Simulation summary

compound & symmetry & system & method & average volume per atom [Å³ per atom] & expt. \\
\hline
europium cobalt germanide EuCo$_{2}$Ge$_{2}$ & I4/mmm & - & HSEsol & 16.1 & - \\
cadmium aluminum sulfide CdAl$_{2}$S$_{4}$ & R$\bar{3}$m & - & r2SCAN+D3(BJ) & 21.3 & CdAl2S4 (I-4): volume = 22.82 Å³/atom (diffraction) \\
layered hexagonal MgMoN$_{2}$ & - & +0.8% biaxial strain in the (11-20) plane & PET-OMat-S (machine-learned potential) & 9.9 & unstrained MgMoN2 (P63/mmc): volume = 9.68 Å³/atom (298 K, diffraction) \\
CuBC$_{4}$N$_{4}$ & P$\bar{4}$3m & - & LDA & 15.0 & - \\
RhPdZnAl & P4mm & +3% uniaxial strain along [110] & r²SCAN & 13.8 & - \\
CsRbBr$_{2}$F$_{2}$ & I4mm & at 1 GPa & LDA & 25.6 & - \\
intermetallic Ag$_{4}$In & C2/m & - & GGA-PBEsol & 17.5 & - \\
chalcopyrite CuGaS$_{2}$ & I$\bar{4}$2d & -0.75% biaxial strain in the (001) plane & MS-PBEl & 18.8 & unstrained CuGaS2 (I-42d): volume = 18.75 Å³/atom (diffraction) \\
Pb3Sn2SeTe4 & I4mm & - & GGA-PBEsol & 31.5 & - \\
H$_{6}$O$_{2}$ICl & R3m & - & rVV10 & 13.8 & - \\
L12 MnNi3 & Pm-3m & +1% uniaxial strain along [110] & optB88-vdW & 11.3 & unstrained MnNi3 (Pm-3m): volume = 11.60 Å³/atom (diffraction) \\
strontium yttrium silicide Sr$_{3}$YSi$_{4}$ & Cm & - & r²SCAN & 26.0 & - \\
MgNbVO$_{2}$F$_{8}$ & Cm & - & r2SCAN+D3(BJ) & 14.7 & - \\
Ca$_{3}$MgPAsI$_{2}$ & Pm & - & PET-MAD-S 1.6+D3(BJ) (machine-learned potential) & 28.7 & - \\
Ti2VSi3 & Amm2 & -1.6% biaxial strain in the (100) plane & PET-OMat-S (machine-learned potential) & 13.9 & - \\
rubidium silver magnesium chloride RbAgMgCl$_{4}$ & I4mm & - & GGA-PBEsol & 26.3 & - \\
RbScMnCl6 & P312 & - & r²SCAN & 30.2 & - \\
double perovskite NaLa$_{2}$TaO$_{6}$ & - & -2.4% biaxial strain in the (010) plane & HSE12s+SOC & 13.4 & - \\
Si & Ia$\bar{3}$ & at 8 GPa & r2SCAN0 & 16.8 & Si (Ia-3) at ambient pressure: volume = 18.26 Å³/atom (diffraction) \\
cinnabar-type CdTe & P3121 & +1% uniaxial strain along [1-100] & GGA-PBEsol & 30.5 & unstrained CdTe (F-43m): volume = 34.01 Å³/atom (diffraction) \\
intermetallic ZnLaPtAu & R3m & - & r²SCAN & 21.5 & - \\
RbLi2PBr6 & R-3 & - & SCAN+rVV10 & 30.6 & - \\
hafnium tantalum germanide HfTaGe & P4/nmm & - & mBEEF & 17.6 & - \\
LaSnSbO6 & P312 & - & GGA-PBEsol & 14.2 & - \\